- NiSn [P6₃/mmc, #194], +1.5% uniaxial strain along [0001]: HSEsol volume per atom 16.5 Å³/atom [lab value: unstrained NiSn (P63/mmc): volume 18.18 Å³/atom (diffraction)]
- AlSiTe [R-3m, #166]: r2SCAN+rVV10 calculated bandgap 1.14 eV
- NiCu₃Ag₂ [P-3m1, #164]: PET-OMat-S (machine-learned potential) C44 33.03 GPa, ν_H 0.361, longitudinal wave speed c_L in a polycrystal 4.358 km/s, transverse acoustic velocity v_T in polycrystalline form 2.030 km/s, Θ_D (elastic) 284.2 K
- Cd₄Mg₂Se₃STe₂ [C2, #5]: hybrid DFT (HSE06) mean bond length between the Mg site and its 4 nearest neighbours 2.659 angstrom
- CaAuGa₆ [P4/mmm, #123]: hybrid DFT (HSE06) mean density of states in a window of roughly ±0.2 eV centred on E_F 0.241 states/eV per atom
- CsCaTlF₄ [I4mm, #107]: DFT (r2SCAN) volume per atom 20.4 Å³/atom
- MgTiCu4 [F-43m], on the lattice of MgHfCu4: PET-MAD-S 1.6 (machine-learned potential) frequency of the lowest Γ-point optical mode (negative values denote imaginary frequencies) 97.49 cm⁻¹
- RbK₄CuO₂Se [P4/mmm, #123]: DFT (PBEsol) (remark: doubtful) harmonic mean of the directional hole effective masses 3.092 m_e
- VMoSi2C4 [P3m1]: DFT (PBEsol) volume per atom 11.0 Å³/atom
- HgGaSTe [P-3m1]: HSE06+D3(BJ) (remark: without LO-TO splitting) highest phonon wavenumber at q = 0 (without LO–TO splitting) 369 cm⁻¹
- MgZrMn₄ [F-43m, #216]: DFT (PBEsol) E_form -0.05 eV per atom
- Au₂Cu₂TiS₄ [I-42m, #121]: DFT (PBEsol) (remark: without LO-TO splitting) highest phonon wavenumber at q = 0 (without LO–TO splitting) 407 cm⁻¹
- PbZn₃Se₂Te₂ [Cm, #8], on the lattice of CdZn3Se2Te2: PET-OMAD-S (machine-learned potential) (remark: without LO-TO splitting) highest phonon wavenumber at q = 0 (without LO–TO splitting) 231 cm⁻¹
- Sr₂ScRuO₆ [Fm-3m, #225], on the lattice of Ba2ScRuO6: HSEsol frequency of the lowest Γ-point optical mode (negative values denote imaginary frequencies) -111.8 cm⁻¹
- V3Zn [P4/mmm]: AM05 mean density of states in a window of roughly ±0.2 eV centred on E_F 0.938 states/eV per atom, avg. Fermi velocity v_F 2.658 10⁵ m/s
- CaInAlSe4 [I-4]: PET-OMat-S (machine-learned potential) bulk modulus 20 GPa
- NaIrSe₂ [P-3m1, #164]: DFT (PBEsol) (remark: doubtful) static dielectric constant κ 14.6
- Eu₂Ag₂Al [Immm, #71]: DFT (r2SCAN) net magnetization 2.86 Bohr magnetons per atom
- BaPtZn [P6₃/mmc, #194]: HSE12 calculated bandgap 0.00 eV
- N (nitrogen) [P-1, #2]: r2SCAN+D3(BJ) (remark: doubtful) volume per atom 21.1 Å³/atom
- InAl4N2As3 [R3m]: DFT (r2SCAN) (remark: doubtful) cell length c 46.84 angstrom
- NaGaGeSeS₃ [P1, #1]: DFT (PBEsol) E_form -0.67 eV per atom
- CsRbTeF₆ [P3, #143]: DFT (r2SCAN) lattice parameter along the a axis 6.656 angstrom, cell length c 4.405 angstrom, mass density 4.519 g cm⁻³, mean nearest-neighbor separation 2.246 angstrom
- AgCd₂GaTe₄ [Pmn2₁, #31]: MACE-MPA-0 (machine-learned potential) volume per atom 34.3 Å³/atom